Simulation summary

the zincblende aluminum monophosphide (1 1 0) surface (F-43m, #216) (9.7 Å film) was studied in hybrid DFT (HSE06), where its ionization potential equals 6.22 eV. Within MS2, a two-dimensional structure of Pt1 S4 Se2 Zr2 is found to have an ionization potential of 6.29 eV. the corundum-type diindium trioxide (0001) surface (R-3c, #167) (12.3 Å film) was studied in HSE06@PBE, where its ionization potential equals 7.44 eV. When In2O3 (Ia-3) is measured, the ionisation energy is 8.15 eV. The (0001) surface of 4H-Ge (P63/mmc) (6.6 Å film, hydrogen-capped) was studied in DFT-PBEsol, where its ionization potential equals 4.59 eV. A two-dimensional structure of Ga1 In1 S1 Se1 (P6_3mc, #186) (2 layers) was studied in HSE06@PBE (remark: doubtful), where its ionization potential equals 5.70 eV. The (001) surface of NaSbO2 (C2/c) (10.9 Å film) was studied in TPSS, where its ionization potential equals 4.72 eV. A sheet of Ge2SSe (Pmc21) (1 layer) was studied in vdW-DF-cx, where its ionization potential equals 4.69 eV. As measured, Ge2SSe (alloy, Pnma) has an ionisation energy of 5.6 eV (XPS). the Br5 Mg4 P1 (10-10) surface (P-62m, #189) (20.4 Å film) was studied in DFT-PBE, where its ionization potential equals 5.53 eV. Within DFT-PBE, a (10-10)-oriented surface of MgLiP (magnesium lithium phosphide) (P-62m, #189) (22.7 Å film) is found to have an ionization potential of 3.81 eV. Within HSE06@PBE, a two-dimensional structure of orthorhombic thallium monoiodide (3 layers) is found to have an ionization potential of 5.49 eV. When TlI (Cmcm) is measured, the ionisation energy is 5.6 eV (p-type). A two-dimensional structure of ordered W0.5Mo0.5Te2 (Cm, #8) (2 layers) was studied in PBE0@PBE (remark: doubtful), where its ionization potential equals 5.21 eV. A (10-10)-oriented surface of KAlMo2O8 (potassium aluminium molybdate) (P-3m1, #164) (4.9 Å film) was studied in HSE06@PBE, where its ionization potential equals 7.46 eV. Within DFT (r2SCAN), a two-dimensional structure of Bi1 Sb1 Sn1 Te4 (R3m, #160) (2 layers) (remark: doubtful) is found to have an ionization potential of 4.93 eV. Within DFT (r2SCAN), a sheet of ZrTi2Se6 is found to have an ionization potential of 5.56 eV. A (1 0 0)-oriented surface of In2GaP3 (indium gallium phosphide) (I-4m2, #119) (4.0 Å film) was studied in DFT (LDA), where its ionization potential equals 5.52 eV. Within hybrid DFT (HSE06), the (11-20) surface of wurtzite AlAs (P63mc) (10.0 Å film) is found to have an ionization potential of 5.92 eV. Experiment gives AlAs (F-43m) an ionisation energy of 6 eV. The (001) surface of GeSiO4 (P-421m) (11.2 Å film) was studied in DFT-PBEsol, where its ionization potential equals 6.43 eV. Within r²SCAN+D4, a sheet of Sb2Te3 (R-3m) (3 layers) is found to have an ionization potential of 4.57 eV. The (110) surface of rock-salt BaTe (Fm-3m) (12.5 Å film) was studied in HSE06@PBE, where its ionization potential equals 4.33 eV. Measurements on BaTe (cubic, Fm-3m) find an ionisation energy of 4.8 eV (298 K, photoelectric threshold). A two-dimensional structure of tungstenite (tungsten(IV) sulfide) (P6_3/mmc, #194) (2 layers) was studied in DFT (r2SCAN), where its ionization potential equals 5.53 eV. In the lab, WS2 (R3m) shows an ionisation energy of 5.74 eV (film, 1 layer). Within DFT (LDA), a two-dimensional structure of PdPtCl4 (palladium platinum chloride) (Pc, #7) (1 layer) (remark: doubtful) is found to have an ionization potential of 6.35 eV. A (0 1 0)-oriented surface of InGaAlN3 (indium gallium aluminum nitride) (Cm, #8) (4.9 Å film) was studied in HSE06@PBE, where its ionization potential equals 6.06 eV. Within DFT-PBE, the Pb1 Se1 Sn1 Te1 (11-20) surface (R3m, #160) (6.6 Å film) is found to have an ionization potential of 4.39 eV. the tetragonal zircon bismuth vanadium tetraoxide (1 1 0) surface (I4_1/amd, #141) (5.2 Å film) was studied in DFT (r2SCAN), where its ionization potential equals 8.03 eV.